Computed values

In the lab, BaFe2Se3 (Pnma) shows a volume of 24.50 Å³/atom (5 K, diffraction). We ran GGA-PBEsol on orthorhombic BaFe2Se3 (barium iron selenide) (space group Cmcm) and found that its volume is 21.6 Å³/atom.

When hexagonal ordered Cd0.5Hg0.5 (space group P-6m2) is calculated with PET-OMat-S (machine-learned potential), the volume is 24.8 Å³/atom.

We ran PBE+D3(BJ) on trigonal Ti2Sn2S7Se (space group P3m1) (+2.4% uniaxial strain along [1-100]) and found that its volume is 21.2 Å³/atom.

When hexagonal Ba2CuTe3 (barium copper telluride) (space group P-6) is calculated with SevenNet-0 (machine-learned potential), the volume is 48.0 Å³/atom.

When monoclinic In2Ga3AlAs6 (indium gallium aluminum arsenide) (space group Cm) is calculated with GGA-PBEsol, the volume is 24.4 Å³/atom.

We ran rVV10 on hexagonal MnTaSe2Te2 (space group P-6m2) (remark: not the ground state) and found that its volume is 24.5 Å³/atom.

When YInN2 (space group P4/nmm) (+1.5% biaxial strain in the (001) plane) is calculated with GGA-PBE, the volume is 14.2 Å³/atom.

When monoclinic In5GaP2Sb4 (space group Cm) (+1% biaxial strain in the (001) plane) is calculated with GGA-PBE, the volume is 32.4 Å³/atom.

Measurements on unstrained Au (Fm-3m) find a volume of 16.88 Å³/atom (293 K, diffraction). When 4H-gold (-0.75% uniaxial strain along [0001]) is calculated with EAM (force field), the volume is 16.9 Å³/atom.

In experiments on unstrained CuInTe2 (I-42d), the volume is 29.33 Å³/atom (diffraction). We ran PBE+D4 on CuInTe2 (space group C2/m) (-1% biaxial strain in the (100) plane) and found that its volume is 24.3 Å³/atom.

When tetragonal KSn2Cl5 (potassium tin chloride) (space group I4/mcm) (at 2 GPa) is calculated with LDA, the volume is 22.9 Å³/atom.

Experimentally, H3Cu2O3Cl (R-3m) has a volume of 10.50 Å³/atom (diffraction). When rhombohedral H3Cu2O3Cl (space group R-3m) is calculated with GGA-PBEsol, the volume is 10.3 Å³/atom.

When tetragonal In2NSb (space group P-4m2) (at 3 GPa) is calculated with r²SCAN, the volume is 23.1 Å³/atom.

In the lab, unstrained ZnTe (P63mc) shows a volume of 27.59 Å³/atom (diffraction). We ran bond-order (force field) on wurtzite zinc telluride (space group P63mc) (-2% uniaxial strain along [0001]) and found that its volume is 27.2 Å³/atom.

When ZrMoSi2 (space group Pmm2) is calculated with GGA-PBEsol, the volume is 16.1 Å³/atom.

When tetragonal HfTaC2 (hafnium tantalum carbide) (space group P4/mmm) is calculated with r²SCAN, the volume is 11.7 Å³/atom.